| crystal | symmetry | case | functional | remark | result | measured |
|---|---|---|---|---|---|---|
| titanium vanadium niobium oxide (TiV₂NbO₈) | Cmm2, No. 35 | uniaxial [001] strain of -1% | PBEsol | - | magnetization M 0.25 μ_B/atom | - |
| Sb₂STe₂ | R3m, No. 160 | +2.25% biaxial strain in (0001), no Poisson relaxation | HSE06@PBE | - | calculated direct band gap 0.674 eV | - |
| β-HgS | F-43m | - | TPSS | - | atomic volume 27.1 A^3/atom | volume 25.05 Å³/atom (diffraction) |
| intermetallic MnNi | Amm2, No. 38 | uniaxial [010] strain of +2% | optB88-vdW | - | magnetization M 0.00 μ_B/atom | - |
| strontium copper iron oxide (Sr₃CuFe₂O₆) | P4/mmm, No. 123 | - | PBEsol | - | density of states within about 0.4 eV of the Fermi energy 0.409 states/eV per atom; spin polarization around the Fermi energy -60.02 %; highest spin magnetic moment among all atomic sites 2.663 μ_B | - |
| Sn₄Se₅S₃ | Cm, No. 8 | +2% (010) biaxial strain | PBEsol | doubtful | hole effective mass (harmonic mean over directions) 0.691 m₀ | - |
| magnesium hafnium oxide (MgHf₂O₅) | Cmcm, No. 63 | P = 7.5 GPa | LDA | - | me* 1.49 m₀ | - |
| GaInSeTe | P-6m2, No. 187 | P = 4 GPa | PBE+D3(BJ) | - | a-axis lattice constant 3.940 Å; c 15.87 Å; density ρ 6.088 g/cm³; average nearest-neighbor distance ⟨dNN⟩ 2.595 Å; minimum first-shell coordination distance d_min of Te 2.755 Å; distance from tellurium to the furthest atom in its first coordination sphere 2.755 Å | - |
| platinum iridium nickel silicide (PtIr₂NiSi₄) | Pm, No. 6 | - | LDA | doubtful: it includes the strain energy of another functional's geometry | formation energy per atom -0.68 eV per atom | - |
| tantalum molybdenum sulfide (TaMo₃S₈) | Imm2, No. 44 | - | r2SCAN+rVV10 | doubtful: it includes the strain energy of another functional's geometry | formation energy per atom -1.10 eV per atom | - |
| gamma'-molybdenum monocarbide | - | - | PBEsol | - | density of states within about 0.2 eV of the Fermi energy 0.343 states/eV per atom | - |
| rock-salt cadmium monoxide | - | - | PBE+D3(BJ) | - | density of states within about 0.4 eV of the Fermi energy 0.046 states/eV per atom | - |
| fcc nickel | - | initial structure: Fmmm | RPBE | - | magnetization M 0.66 μ_B/atom | saturation moment per atom 0.616 μB (extrapolated to 0 K) |
| CsCl-type MnPt | - | - | MACE-MPA-0 (machine-learned potential) | not the ground state | atomic volume 15.1 A^3/atom | MnPt (P4/mmm): volume 14.66 Å³/atom (diffraction) |
| intermetallic PbSn₉ | C2, No. 5 | - | PBEsol | - | atomic volume 27.3 A^3/atom | - |
| Al₂GaP₂Sb | P3m1, No. 156 | - | HSE06 | - | calculated direct band gap 0.716 eV | - |
| indium aluminum gallium arsenide (In₃AlGaAs₅) | Cm, No. 8 | uniaxial [010] strain of -1% | PBEsol | - | atomic volume 25.7 A^3/atom | - |
| hafnium titanium carbide (HfTi₂C₃) | C2/m, No. 12 | - | PBE | - | density of states within about 0.4 eV of the Fermi energy 0.161 states/eV per atom | - |
| ZrMoN2 | P4/mmm | - | MACE-MPA-0 (machine-learned potential) | - | minimum optical phonon frequency ω_min at the Γ point (imaginary modes negative) -114.5 1/cm | - |
| zirconium tungsten carbide (ZrWC₂) | P-6m2, No. 187 | -1% (0001) biaxial strain | PBEsol | - | strain perpendicular to the (0001) plane 0.357 % | - |
| intermetallic NiSn₄ | Ccce, No. 68 | - | PBE | - | density of states within about 0.2 eV of the Fermi energy 0.375 states/eV per atom | - |
| Y3AlO6 | Cm | at 4 GPa | PBE0@PBE | - | calculated direct band gap 6.414 eV | - |
| SnSi₇C₈ | R3m, No. 160 | +1% (0001) biaxial strain | PBE+D3 | - | calculated direct band gap 2.293 eV | - |
| lead zirconium hafnium oxide (Pb₂ZrHfO₆) | I4mm, No. 107 | - | SevenNet-l3i5 (machine-learned potential) | - | formation energy per atom -2.50 eV per atom | - |